Benchmark for C10H6O4 (Fdd2)

Volume
- calculated, r2SCAN+rVV10: 9.69 Å³/atom
- experiment: 10.73 Å³/atom (293 K, diffraction)